DFT results

We ran r²SCAN on CFFrO<sub>3</sub>Pb (space group P-6m2) and found that its hole mass (harmonic mean over directions) is 0.899 m_e.
We ran r²SCAN on the trilithium tantalate(010) surface (space group C2/m) (4.6 Å film) and found that its surface energy is 2.04 J/m².
When Cd<sub>Tl</sub> in LuS<sub>2</sub>Tl (space group R-3m) (1 in 7) is calculated with PET-OMat-S (machine-learned potential), the substitution energy is 1.15 eV.
When LiPdScSn (space group F-43m) is calculated with LDA, the calculated widest gap near the Fermi level is 0.549 eV and the calculated gap between filled and empty levels is 0.549 eV.
We ran M08-HX on Cl<sub>O</sub> in vanadium(IV) oxyfluoride (space group Pnn2) (1 in 8) and found that its calculated widest gap near the Fermi level is 6.663 eV, its calculated gap between filled and empty levels is 6.663 eV, its net spin moment of the cell is 9 μB and its largest spin moment on one atom is 1.830 μB.
When the Ag<sub>5</sub>Pd<sub>2</sub>(001) surface (space group C2/c) (3.7 Å film) is calculated with EAM (force field), the surface energy is 1.39 J/m².
We ran N12 on V<sub>Ag</sub> (q = 0) (site 2 of 5) in Ag<sub>5</sub>In<sub>3</sub> (space group P3m1) (32-atom cell) and found that its density of states within about 0.4 eV of the Fermi level is 0.339 states/eV per atom.
We ran r²SCAN on Fe<sub>Ir</sub> in Cr<sub>5</sub>Ir (space group P4/mmm) (1 in 4) (remark: doubtful) and found that its density of states within about 0.4 eV of the Fermi level is 0.571 states/eV per atom, its spin polarisation near the Fermi level is 76.61 %, its net spin moment of the cell is 11.18 μB and its largest spin moment on one atom is 2.712 μB.
When V<sub>Mo</sub> (q = 0) in B2 MoW (32-atom cell) is calculated with PBEsol+SOC, the density of states within about 0.4 eV of the Fermi level is 0.504 states/eV per atom.
When MgHg2STeSe (space group P1) is calculated with HISS, the bulk modulus is 52 GPa.
When Pd<sub>Ni</sub> in Mg<sub>2</sub>NiO<sub>4</sub> (space group Imma) (1 in 8) is calculated with WC (remark: doubtful: it includes the strain energy of another functional's geometry), the substitution energy is 0.56 eV.
When Sn substituting for Sb in Mn2Ni9Sb (space group P4/mmm) (1 in 4) is calculated with GGA-PBEsol, the substitution energy is -0.13 eV.
When V<sub>Pd</sub> (q = 0) (site 3 of 5) in In<sub>3</sub>Pd<sub>12</sub>W (space group P4/mmm) (32-atom cell) is calculated with LAK, the density of states within about 0.4 eV of the Fermi level is 0.409 states/eV per atom.
We ran GGA-PBEsol on a neutral Sn vacancy in SnGeSi6 (space group Pmm2) (32-atom cell, from the pure elements) and found that its defect formation energy is 2.27 eV.
We ran SevenNet-0 (machine-learned potential) on VMnNiGa (space group F-43m) and found that its energy of mixing from VMn2Ga and VNi2Ga in the Fm-3m structure is 7.779 meV/atom.
We ran r²SCAN on S substituting for Cl in Cu2OCl2 (space group Fddd) (12.5% S) and found that its lattice constant a is 7.805 Å, its lattice constant b is 9.372 Å, its lattice constant c is 9.828 Å, its mean distance from the doped site to its 2 nearest neighbours is 2.156 Å and its change in volume per atom is 1.008 %.
We ran PET-MAD-S 1.6 (machine-learned potential) on TiTa8 (space group I4/mmm) and found that its energy of formation is 0.01 eV per atom.
We ran GGA-PBEsol on PtS<sub>6</sub>SnV (space group Cm) and found that its density of states within about 0.2 eV of the Fermi level is 0.465 states/eV per atom, its spin polarisation near the Fermi level is 80.83 % and its largest spin moment on one atom is 1.430 μB.
When the Rh<sub>2</sub>Sc<sub>3</sub>(0001) surface (space group P-3m1) (16.6 Å film) is calculated with HSE, the density of states within about 0.2 eV of the Fermi level is 0.597 states/eV per atom.
When Br<sub>S</sub> (site 1 of 3) in HfPt<sub>2</sub>S<sub>3</sub>Se<sub>3</sub> (space group P3m1) (1 in 12) is calculated with HSE06+D3(BJ) (remark: doubtful: it includes the strain energy of another functional's geometry), the substitution energy is 1.26 eV.
When P<sub>Se</sub> in CsNa<sub>2</sub>SbSe<sub>4</sub> (space group I-42m) (1 in 16) is calculated with GGA-PBEsol, the calculated gap between filled and empty levels is 0.263 eV.
When Fe<sub>3</sub>In<sub>2</sub>Ni<sub>3</sub>Pt<sub>8</sub> (space group Fmm2) is calculated with MACE-MPA-0 (machine-learned potential), the transverse speed of sound in a polycrystal is 2.159 km/s and the elastic Debye temperature is 293.8 K.
We ran r²SCAN on KAg3ClF5 (space group Pm) and found that its density of states within about 0.4 eV of the Fermi level is 0.406 states/eV per atom.
Experiment gives Al0.8In0.2N (alloy, P63mc) a band gap of 4.44 eV (film, in the basal plane, 300 K, spectroscopic ellipsometry). We ran r²SCAN on InAl4N5 (space group I-4) and found that its calculated band gap is 3.36 eV.
When the C<sub>2</sub>GaGeMo<sub>4</sub>(11-20) surface (space group P-6m2) (7.7 Å film) is calculated with vdW-DF3-opt1, the work function is 4.52 eV.
When Nb<sub>Ta</sub> in Cu3Au-type Ir<sub>3</sub>Ta (1 in 8) is calculated with GGA-PBEsol, the substitution energy is 0.24 eV.
When a 2D sheet of Hf<sub>3</sub>S<sub>5</sub>Se<sub>3</sub>Ti (space group Cm) (2 layers) is calculated with rVV10, the electron affinity is 5.48 eV.
We ran GGA-PBEsol on V<sub>Cu</sub> (q = 0) (site 2 of 2) in Cu<sub>6</sub>GaIn (space group P-6m2) (24-atom cell) and found that its density of states within about 0.4 eV of the Fermi level is 0.324 states/eV per atom.
We ran r2SCAN+rVV10 on Sb<sub>4</sub>SeTe<sub>5</sub> (space group Imm2) and found that its density of states within about 0.4 eV of the Fermi level is 0.578 states/eV per atom.
When AlAsIn<sub>4</sub>P<sub>4</sub> (space group I-4m2) is calculated with HSE, the mean electron mass is 0.11 electron masses.
We ran EAM (force field) on AlCo<sub>6</sub>Fe<sub>5</sub> (space group Immm) (remark: without LO-TO splitting) and found that its top optical phonon is 352 cm⁻¹.
When V<sub>Ti</sub> (q = 0) (4-fold site) in N<sub>2</sub>Ti<sub>4</sub>Zn (space group Cmcm) (42-atom cell, from the pure elements) is calculated with GGA-PBEsol, the defect formation energy is 5.12 eV.